First-principles data

| Formula | Space group | Case | experiment | Method | Remark | Result |
|---|---|---|---|---|---|---|
| HfSi4C5 | I-4m2 | - | - | PBEsol | - | frequency of the lowest Γ-point optical mode (negative values denote imaginary frequencies) 94.89 1/cm |
| SnGeSb₄Te₈ | C2/m | (100) in-plane biaxial strain of -1% | - | rev-vdW-DF2 | doubtful: the gap is so narrow that the bands may be crossed or inverted | calculated bandgap 0.14 eV |
| Mg₂Zn₃O₅ | R3m | -2.4% biaxial strain parallel to (0001), zero out-of-plane strain | - | PBE | - | elastic strain energy 14.20 meV/atom; average of the two in-plane principal stresses (tension taken as positive) -7.760 GPa |
| WCrP2Cl2 | P-6m2 | - | - | rev-vdW-DF2 | - | mean atomic volume 16.3 Å³/atom |
| MoReS₂Se₂ | P6̄m2 | - | - | PBE | - | N(E) within ~0.2 eV of E_F 0.490 states/eV per atom; electron spin polarization in an energy window around E_F 5.77 %; largest single-site spin moment (m_max) 0.288 Bohr magnetons |
| In₂GaAl₃Sb₆ | Cm | - | - | LDA | - | mean atomic volume 30.2 Å³/atom |
| SrNiCO₄ | Ccc2 | - | - | PBE+U | - | net spin moment 0.00 μ_B/atom |
| LuBa2Cu3O6 | P4/mmm | +2% biaxial strain in the (110) plane | unstrained LuBa2Cu3O6 (P4/mmm): volume = 14.55 Å³/atom (diffraction) | PET-OMat-S (machine-learned potential) | - | mean atomic volume 15.5 Å³/atom |